First-principles data

With hybrid DFT (HSE06), we obtain for Bi₂TeSe₂ (P-3m1) a computed bandgap energy of 1.42 eV. As measured, Bi2TeSe2 (alloy, R-3m) has a band gap of 0.25 eV (ARPES at 10-80 K).